* Mn4AsP3 [Pmm2]: r2SCAN largest spin moment within a sphere 3.26 μB, best other order less best altermagnet -24 meV per magnetic atom
* TaMn2Pd9 [P4/mmm]: r2SCAN largest spin moment within a sphere 4.21 μB
* CaFe2Ga2C [P4/mmm]: r2SCAN largest spin moment within a sphere 1.99 μB, best other order less best altermagnet -81 meV per magnetic atom
* V5Se4 [C2/m]: r2SCAN largest spin moment within a sphere 2.17 μB
* rock-salt plutonium monoantimonide: r2SCAN+rVV10 largest spin moment within a sphere 4.97 μB; vs measured: ordered moment = 0.75 μB (NaCl type, for Pu, ferromagnetic phase)
* CaNi2Pt3 [P6/mmm]: r2SCAN largest spin moment within a sphere 0.50 μB
* La3FeSi3 [C2/m]: r2SCAN largest spin moment within a sphere 2.61 μB
* La2NiSnO6 [R-3]: r2SCAN+U largest spin moment within a sphere 1.70 μB
* Cu2Te2O5Br2 [P-4]: r2SCAN+U largest spin moment within a sphere 0.66 μB, best other order less best altermagnet -1.4 meV per magnetic atom; vs measured: ordered moment = 0.478 μB (for Cu, 2 K, powder neutron diffraction)
* YNiF5 [C2/c]: r2SCAN+U largest spin moment within a sphere 1.75 μB, mean spin splitting in the top 1 eV of filled states 0.013 eV, mean spin splitting in the bottom 1 eV of empty states 0.003 eV, best other order less best altermagnet 0.0 meV per magnetic atom
* CeZnGe [P63/mmc]: r2SCAN largest spin moment within a sphere 1.05 μB, mean spin splitting in the top 1 eV of filled states 0.004 eV, mean spin splitting in the bottom 1 eV of empty states 0.004 eV, largest spin polarisation of a current 0.0 %, best other order less best altermagnet -1.9 meV per magnetic atom
* MnNiIrGa [I-4m2]: r2SCAN largest spin moment within a sphere 3.66 μB